Calculated properties

| crystal | symmetry | theory | result | measured |
|---|---|---|---|---|
| rhombohedral Mg8Te3SSe4 | R-3m | PBEsol | hole effective mass (harmonic mean over directions) 0.314 m_0; highest zone-center phonon frequency of the computed cell 325.3 cm-1; mixing energy relative to Mg2SSe and Mg2TeSe in the R-3m structure 26.90 meV/atom; arithmetic mean of the Voigt and Reuss shear moduli 39.16 GPa; E_Hill 96.26 GPa; elastic stiffness c11 111.1 GPa | - |
| alpha-cristobalite SiO2 | - | MACE-MPA-0+D3(BJ) (machine-learned potential) | cell volume per atom 14.0 Å³ per atom | volume = 14.40 Å³/atom (338 K, diffraction) |
| trigonal Al3CuAg | P3m1 | PBE | N(E) within ~0.2 eV of EF 0.303 states/eV per atom | - |
| rhombohedral TiNb2HfSi4 | R3m | vdW-DF-cx | N(E) within ~0.4 eV of EF 0.556 states/eV per atom | - |